Compound	Symmetry	Case	Functional	Volume [Å³/atom]	experiment
TlSbF4	#5	(001) biaxial strain, ε = +2%	HISS	21.8	unstrained TlSbF4 (P21/c): volume 18.04 Å³/atom (diffraction)